| Compound | Symmetry | Theory | Result | observed |
|---|---|---|---|---|
| monoclinic Pb5Ta4O15 | C2 | DFT-HSE06 | calculated smallest direct band-gap energy E_g,dir 4.27 eV; calculated band gap in the presence of spin-orbit coupling 4.00 eV; ρ_calc 9.93 g cm⁻³; E_compound − E_competing phases 49 meV atom⁻¹ | - |
| tetragonal Y2Ni2Ga7Ge | I4mm | DFT-r2SCAN | calculated electronic band gap 0.0 eV | - |
| triclinic BaTaNbO6 | P-1 | DD-r²SCANH with spin-orbit coupling | bandgap difference (lowest direct − fundamental, DD-r2SCANH) 0.59 eV | - |
| hexagonal La3Y2Si3 | P6_3/mcm | DFT-r2SCAN | mean atomic volume 28 Å³/atom | - |
| tetragonal SrSnP | P4/nmm | isotropic Eliashberg theory in r²SCAN | superconducting T_c within the isotropic approximation to Eliashberg theory 1.3 K | superconducting temperature 2.3 K (by heat capacity, on a single crystal) |
| UTiNb2O10 | Fddd | DFT-r2SCAN | ΔH_f -3.1 eV/atom | - |
| Heusler YPd2Pb | Fm-3m | DFT-r2SCAN | bulk modulus B 106 GPa | - |
| cubic Tl4IBr3 | Im-3m | DFT-HSE06 | calculated electronic band gap 2.3 eV | - |
| Ti2Cu | I4/mmm | DFT-r2SCAN | ρ_calc 5.80 g cm⁻³; E_compound − E_competing phases -21 meV atom⁻¹; cohesive energy E_c 4.54 eV/atom; N(E_F) 0.45 per eV per atom | - |
| cubic SrIrSb | P2_13 | DFT-r2SCAN | ρ_calc 8.10 g cm⁻³; cohesive energy E_c 4.52 eV/atom; N(E_F) 0.205 per eV per atom | - |
| monoclinic Sr2CdMoO6 | C2/m | DFT-HSE06 | calculated electronic band gap 3.7 eV | - |
| tetragonal YAgS2 | I4_1md | r²SCAN+rVV10 | ρ_calc 5.01 g cm⁻³; E_compound − E_competing phases 20 meV atom⁻¹; cohesive energy E_c 4.97 eV/atom | - |